Computed values

| crystal | symmetry | system | theory | remark | result | experiment |
|---|---|---|---|---|---|---|
| Sc3InN4 | Pmmm | - | PBE | doubtful | mean high-frequency relative permittivity 10.46; directionally averaged long-wavelength refractive index 3.234 | - |
| W2S3Se | P3m1 | +1% biaxial strain in the (0001) plane, other dimensions held | PBE+D3(BJ) | doubtful | mean high-frequency relative permittivity 12.10; directionally averaged long-wavelength refractive index 3.478 | - |
| ZnNiLa₂O₆ | No. 148 | +3% uniaxial strain along [0001], other dimensions held | PBEsol | doubtful | mean high-frequency relative permittivity 10.15; directionally averaged long-wavelength refractive index 3.186 | - |
| cesium iodide (CsI) | No. 225 | +1% biaxial strain in the (111) plane | PBE+D3(BJ) | - | mean high-frequency relative permittivity 2.835; directionally averaged long-wavelength refractive index 1.684; optical anisotropy Δn (ne − no) -0.005 | unstrained CsI (Pm-3m): electronic permittivity = 3 (table mostly at 300 K), refractive index = 1.8 (at 589 nm) |
| wurtzite GaP | P63mc | +3.6% shear strain between [0001] and [11-20] | PBEsol | doubtful | mean high-frequency relative permittivity 10.43; directionally averaged long-wavelength refractive index 3.229 | unstrained GaP (F-43m): refractive index = 2.964 (at 10000 nm); unstrained GaP (cubic, F-43m): electronic permittivity = 9.1 |
| Al₂GaAs₃ | No. 156 | +1.6% uniaxial strain along [1-100], other dimensions held | PBEsol | doubtful | mean high-frequency relative permittivity 11.26; directionally averaged long-wavelength refractive index 3.356 | - |
| rock-salt sodium fluoride | No. 225 | - | PBE | - | mean high-frequency relative permittivity 1.864; directionally averaged long-wavelength refractive index 1.365; optical anisotropy Δn (ne − no) 0.000 | electronic permittivity = 1.74, refractive index = 1.33 (mean index) |
| Mg₂AsCl | No. 156 | - | PBEsol | doubtful | mean high-frequency relative permittivity 6.175 | - |